Compound & Symmetry & Functional & Volume [Å^3/atom] & experiment \\
\hline
Ir$_{2}$Gd & Fd-3m, cubic & HSE06+D3 & 17.2 & volume 17.93 Å³/atom (diffraction) \\
half-Heusler SnCoTi & - & optB88-vdW & 17.4 & volume 17.97 Å³/atom (diffraction) \\